First-principles data

Calculations on KLuHf2O6 [Amm2] (at 15 GPa) with rSCAN yield a hole mass (harmonic mean over directions) of 1.551 m_e.
Calculations on cubic InN (-2.4% biaxial strain in the (001) plane) with DFT-PBEsol yield a volume of 15 Å³ per atom. Measurements on unstrained InN (P63mc) find a volume of 15.39 Å³/atom (diffraction).
Calculations on TiTaCoAl [Pmmm] with PET-OMat-S (machine-learned potential) yield a volume of 15 Å³ per atom.
With PBE+rVV10L, we obtain for CoFe [Cmmm] (remark: doubtful: it includes the strain energy of another functional's geometry) a formation energy of 0.0 eV per atom.
With DFT-PBEsol, we obtain for SbNbO4 [Pnna] a volume of 14 Å³ per atom. As measured, SbNbO4 (Pna21) has a volume of 13.47 Å³/atom (diffraction).
Calculations on a freestanding sheet of HfSnS2Se2 with DFT-PBE yield a lattice constant a of 3.720 Å, a lattice constant b of 6.606 Å, a mean distance to the nearest neighbour of 2.590 Å, a height between the outermost atoms of 3.088 Å, a shortest distance from Sn to its first shell of neighbours of 2.620 Å and a longest distance from Sn to its first shell of neighbours of 2.809 Å.
With SevenNet-0 (machine-learned potential), we obtain for YBa2Cu3O7 [Pmmm] (-4.5% biaxial strain in the (010) plane) a volume of 13 Å³ per atom. Experimentally, unstrained YBa2Cu3O7 (Pmmm) has a volume of 13.24 Å³/atom (diffraction).
With PBE+U, we obtain for Cu2Co3MoO8 [R-3m] a formation energy of -1.3 eV per atom.
Calculations on GaAl2BN4 [Ama2] with DFT-PBE yield an electron effective mass of 0.51 electron masses.
Calculations on TiO2(B) [C2/m] with DFT-PBE yield a shortest distance from Ti to another atom of 1.777 Å.
With GW (G₀W₀@LDA), we obtain for AlBN2 [P-6m2] (at 1 GPa) a calculated band gap of 3.6 eV.
With PET-OMat-S (machine-learned potential), we obtain for RuNiGa2 [P4/mmm] a shear modulus (Hill average) of 66.37 GPa, a Young's modulus (Hill average) of 175.6 GPa, an elastic constant C11 of 233.5 GPa, an elastic constant C12 of 132.3 GPa, an elastic constant C13 of 123.5 GPa and an elastic constant C33 of 262.9 GPa.
With DFT-PBE, we obtain for Cr6Co16Ge7 [Fm-3m] a lattice constant a of 11.30 Å.
Calculations on CaCdO2 [P4/mmm] with DFT-PBE yield a volume of 15 Å³ per atom.
Calculations on LiHg2Al2 [P4/nmm] with DFT-PBEsol yield a density of 7.300 g/cm³, a mean distance to the nearest neighbour of 2.721 Å, a lattice constant a of 4.158 Å, a lattice constant c of 12.16 Å and a mean distance from the Hg site to its first shell of neighbours of 2.854 Å.
With PET-OMAD-S (machine-learned potential), we obtain for ordered Si0.25Ge0.75 [R3m] a volume of 22 Å³ per atom.
With DFT-PBE, we obtain for Ru a density of states within about 0.2 eV of the Fermi level of 0.810 states/eV per atom and a mean Fermi velocity of 6.705 10⁵ m/s.
Calculations on TaNb2N3 [P-3m1] (at 10 GPa) with vdW-DF yield a density of states within about 0.2 eV of the Fermi level of 0.439 states/eV per atom.
Calculations on Al2PAs [P-4m2] with PBEsol0 yield a calculated smallest direct gap of 2.757 eV.
With DFT-PBE, we obtain for BiVSe4 [P-6m2] a magnetic moment of 0.2 μB per atom.
With GW (G₀W₀@PBE), we obtain for InF3 [Pm-3m] (-2% biaxial strain in the (110) plane) a calculated smallest direct gap of 7.771 eV. When unstrained InF3 (R-3c) is measured, the band gap is 8.2 eV.
Calculations on B2 CoAl [Pm-3m] (at 2.5 GPa) with DFT (r2SCAN) yield a volume of 11 Å³ per atom.
With DFT-PBE, we obtain for La2Ni4Zn3Ge3 [P6/mmm] (-1.2% biaxial strain in the (0001) plane) a density of states within about 0.4 eV of the Fermi level of 0.521 states/eV per atom.
Calculations on ordered Cd0.5Zn0.5S0.5Se0.5 [R3m] (+1% biaxial strain in the (0001) plane, other dimensions held) with PBEsol+U yield an energy relative to the unstrained cell of 1.760 meV/atom and a mean in-plane stress, positive in tension of 1.245 GPa.
With DFT (r2SCAN), we obtain for HfCoSi [F-43m] a density of states within about 0.2 eV of the Fermi level of 0.863 states/eV per atom, a mean Fermi velocity of 2.340 10⁵ m/s, a spin polarisation near the Fermi level of -72.12 % and a largest spin moment on one atom of 0.665 μB.
With DFT (LDA), we obtain for PbCaZr2O6 [I-42m] a volume of 13 Å³ per atom.
Calculations on Co2HfSiGe [Pbcm] with DFT-PBE yield a formation energy of -0.6 eV per atom.
Calculations on ordered Na0.5Li0.5FeF3 [Amm2] (spins ferromagnetic) with DFT (r2SCAN) yield a magnetic moment of 0.8 μB per atom.
With GFN1-xTB (tight binding), we obtain for SiC [P3m1] (+3% uniaxial strain along [0001], other dimensions held) an electron effective mass of 0.61 electron masses. As measured, unstrained SiC (alpha, wurtzite, P63mc) has an electron mass of 0.6 m_e (300 K).
With DFT-PBEsol, we obtain for GeSiN2O [P2_1] (+1.5% biaxial strain in the (010) plane, other dimensions held) an energy relative to the unstrained cell of 4.139 meV/atom and a mean in-plane stress, positive in tension of 3.859 GPa.
Calculations on ordered Ge0.4Si0.6C [R3m] with DFT-PBEsol yield a volume of 11 Å³ per atom.
Calculations on CdPtF6 [R-3m] with PBE+D3(BJ) yield a lattice constant a of 8.121 Å, a lattice constant c of 6.344 Å, a density of 5.794 g/cm³ and a mean distance to the nearest neighbour of 2.012 Å. Measurements on CdPtF6 (LiSbF6 type, R-3) find a density of 6.28 g/cm³ (powder).